First-principles data

crystal  space group  case  functional  remark  result  observed
CaHgO2  R-3m  +3% uniaxial strain along [11-20]  DFT (r2SCAN)  -  energy relative to the unstrained cell 3.395 meV/atom; uniaxial stress, positive in tension 2.209 GPa  -
In4NP2As  P-4m2  -  WC  doubtful: it includes the strain energy of another functional's geometry  energy of formation -0.05 eV/atom  -
Sb4SSeTe4  Pm  -  HSE06+D3(BJ)  -  theoretical smallest direct gap 0.771 eV  -
AgTaO3  R-3c  -  PBEsol+U  -  volume 11.9 Å³/atom  AgTaO3 (R3c): volume 12.10 Å³/atom (diffraction)